## GeSi3C4 (space group Pmm2)
r²SCAN+D3(BJ) results
formation energy: -0.21 eV per atom

## La2FeAlO6 (space group P4/mmm)
PET-OMat-S (machine-learned potential) results
lowest q = 0 optical phonon frequency ν_opt (minus sign if imaginary): 73.88 cm^-1

## Cr2Pd3C (space group P4332)
PBE results
largest atomic spin magnetic moment: 3.150 μB

## Si3C2 (space group No. 44)
PET-MAD-S 1.6 (machine-learned potential) results
volume per atom: 12.3 A^3/atom

## Tl2InGaSe4 (space group No. 121), +1.5% uniaxial strain along [001]
PBE results
remark: doubtful
ε∞ (isotropic average): 9.017
orientationally averaged refractive index in the long-wavelength limit: 3.003

## CdZnSSe (space group R3m), on the lattice of HgZnSSe
LDA results
calculated band gap Eg: 0.89 eV
experiment: Cd0.5Zn0.5S0.5Se0.5 (wurtzite, P63mc): band gap 2.43 eV (film, 300 K, optical transmission)

## Al4TeSeS2 (space group No. 156), +2% uniaxial strain along [11-20]
MACE-MPA-0+D3(BJ) (machine-learned potential) results
volume per atom: 25.1 A^3/atom

## TaVNb2S10 (space group Cm)
PET-OMAD-S (machine-learned potential) results
remark: without LO-TO splitting
highest phonon wavenumber at q = 0 (without LO–TO splitting): 496 cm^-1

## InBSF4 (space group No. 216)
PBE results
formation energy: -1.82 eV per atom

## zinc blende ZnS (space group No. 216)
PET-OMat-S (machine-learned potential) results
isotropic aggregate VP: 5.340 km s⁻¹
aggregate shear-wave velocity VS: 2.894 km s⁻¹
ΘD (elastic): 352.9 K
experiment: longitudinal speed of sound 5.398 km/s (295 K, Voigt-Reuss-Hill average of measured elastic constants), transverse speed of sound 2.776 km/s (295 K, Voigt-Reuss-Hill average of measured elastic constants), Debye temperature 315 K (cubic, 300 K)

## ZrGeSi2O8 (space group P3m1)
r²SCAN results
ρ: 2.304 g/cm³
mean NN distance: 1.655 Å
lattice parameter along the a axis: 5.565 Å
lattice constant c: 9.351 Å
mean Zr-site bond distance (CN = 4): 1.929 Å

## D019 MoRh3 (space group No. 194)
PBEsol results
remark: doubtful: it includes the strain energy of another functional's geometry
formation energy: -0.26 eV per atom

## AgCu (space group P4/mmm), -3% uniaxial strain along [001]
MS2 results
calculated band gap Eg: 0.00 eV

## La3GaBr3 (space group No. 221)
PBE results
volume per atom: 33.2 A^3/atom
experiment: volume 32.03 Å³/atom (diffraction)

## Cu3TeS3Cl (space group No. 160), -0.8% biaxial strain in the (10-10) plane
PBE+D3(BJ) results
directionally averaged hole effective mass (harmonic mean): 0.909 m₀

## WAg (space group Pm-3m), at 2 GPa
MACE-MPA-0 (machine-learned potential) results
remark: without LO-TO splitting
highest phonon wavenumber at q = 0 (without LO–TO splitting): 155 cm^-1

## Sn3S2Se (space group C2/m), C2/m order
PBE results
energy relative to the Immm ordering: -1.816 meV per atom

## ZnSnAl4O8 (space group C2/m)
SevenNet-l3i5 (machine-learned potential) results
lowest q = 0 optical phonon frequency ν_opt (minus sign if imaginary): -143.1 cm^-1

## Li2NbBiSe6 (space group No. 148)
AM05 results
volume per atom: 23.6 A^3/atom

## Mg5ZnO6 (space group No. 65), +1% biaxial strain in the (001) plane
PBEsol results
remark: without LO-TO splitting
highest phonon wavenumber at q = 0 (without LO–TO splitting): 551 cm^-1

## zirconium molybdate (ZrMo2O8), sheet, +1.6% uniaxial strain in its plane, at right angles to a shortest lattice vector
PBEsol results
mean NN distance: 1.782 Å
geometric thickness (center to center of the outermost atoms): 6.883 Å
smallest first-neighbour distance of molybdenum: 1.684 Å
distance from Mo to its farthest first-shell neighbor: 1.801 Å
in-plane strain perpendicular to the loading direction: -0.523 %

## NaSrP (space group No. 189)
PBEsol results
volume per atom: 24.9 A^3/atom

## Ba4HfSnZr2O12 (space group No. 123)
MACE-MPA-0 (machine-learned potential) results
G_VRH: 87.11 GPa
isotropic Young's modulus in the Voigt–Reuss–Hill (VRH) scheme: 218.3 GPa

## Na3TaNb2O9 (space group No. 164), +2% biaxial strain in the (0001) plane
PBE results
energy relative to the unstrained structure: 8.927 meV per atom
⟨σ∥⟩ (tension positive): 5.769 GPa